DFT results

Within rev-vdW-DF2, S5 Ti1 (space group No. 63) is found to have a theoretical bandgap of 0.00 eV.
Mn3Ga2O8 (space group C2/m) was studied in HSE, where its theoretical bandgap equals 2.48 eV.
Within HSE, Cr1 Li4 O5 (space group No. 2) is found to have a theoretical bandgap of 2.55 eV.
Ba11Sr4LaO16 (space group I4/mmm) was studied in r2SCAN0, where its theoretical bandgap equals 0.00 eV.
Within HSE, Cu1 Ga1 Hg2 S4 (space group No. 121) (no spin) is found to have a theoretical bandgap of 1.11 eV.
Cu2 Si1 Te3 (space group No. 9) was studied in HSE, where its theoretical bandgap equals 1.02 eV.
Within HSE, Ba1 F6 Se1 (space group No. 1) is found to have a theoretical bandgap of 6.34 eV.
GdAuZn2 (space group Cmcm) was studied in r²SCAN, where its theoretical bandgap equals 0.00 eV.
TbCrTeO6 (space group P-31c) was studied in HSE (remark: 4f levels left out), where its theoretical bandgap equals 4.46 eV.
Within r2SCAN+rVV10, Ag2 Ir1 Pt3 Se8 (space group No. 166) is found to have a theoretical bandgap of 0.00 eV.
Al5 V4 (space group No. 12) was studied in r²SCAN, where its theoretical bandgap equals 0.00 eV.
Bi4CdSe7 (space group P-3m1) was studied in HSE, where its theoretical bandgap equals 0.86 eV.
Ag8 Al8 Cd15 S32 Sn1 (space group No. 82) was studied in r2SCANh, where its theoretical bandgap equals 1.62 eV.
Within r2SCANh, Bi1 Ga7 Nb8 O32 (space group No. 8) is found to have a theoretical bandgap of 3.66 eV.
ZrNiAl-type TbPdAl was studied in r²SCAN (remark: 4f levels left out), where its theoretical bandgap equals 0.00 eV.
Within r²SCAN, Ga1 Nd3 O6 (space group No. 36) (remark: 4f levels left out) is found to have a theoretical bandgap of 4.30 eV.
Ba1 O3 Zn2 (space group No. 71) was studied in evGW0, where its theoretical bandgap equals 3.80 eV.
Al1 Co6 Sc12 (space group No. 204) was studied in r²SCAN, where its theoretical bandgap equals 0.00 eV.
Within r²SCAN, Ni4 Si1 Sn3 (space group No. 11) is found to have a theoretical bandgap of 0.00 eV.
La1 Mo1 O4 (space group No. 88) was studied in GGA-PBEsol, where its theoretical bandgap equals 0.14 eV.
Hf15 O32 Sn1 (space group No. 229) was studied in QSGW, where its theoretical bandgap equals 5.67 eV.
Ga16 In15 Rh1 Sb32 (space group No. 5) was studied in HSE, where its theoretical bandgap equals 0.31 eV.
Within HSE, Ca1 K1 Sb1 (space group No. 129) is found to have a theoretical bandgap of 2.17 eV.
wurtzite-derived β-CuGaO2 was studied in HSE, where its theoretical bandgap equals 1.55 eV. As measured, it has a band gap of 1.47 eV (powder, diffuse reflectance absorption edge).
Hg4 Mg1 O5 (space group No. 156) was studied in HSE, where its theoretical bandgap equals 0.00 eV.
Pm4 S5 Sr1 (space group No. 166) was studied in HSE (remark: 4f levels left out), where its theoretical bandgap equals 0.00 eV.
O12 Sn1 V4 (space group No. 5) was studied in HSE, where its theoretical bandgap equals 4.37 eV.
ZnHfN2 (space group P3m1) was studied in G0W0 with spin-orbit coupling, where its theoretical bandgap equals 3.34 eV.
Ag1 Nb1 O3 (space group No. 161) was studied in HSE, where its theoretical bandgap equals 3.70 eV. Experimentally, Ag1 Nb1 O3 (phase not stated) has a band gap of 2.86 eV.
Within r2SCAN+rVV10, Sb3 Sc4 (space group No. 220) is found to have a theoretical bandgap of 0.00 eV.
Cd2ZnO3 (space group Imm2) was studied in HSE, where its theoretical bandgap equals 1.26 eV.
Within HSE, stannite Cu2CdGeS4 is found to have a theoretical bandgap of 1.63 eV. In experiments on Cu2CdGeS4 (orthorhombic wurtzite-like, Pmn21), the band gap is 2.05 eV (quoted from earlier experiment).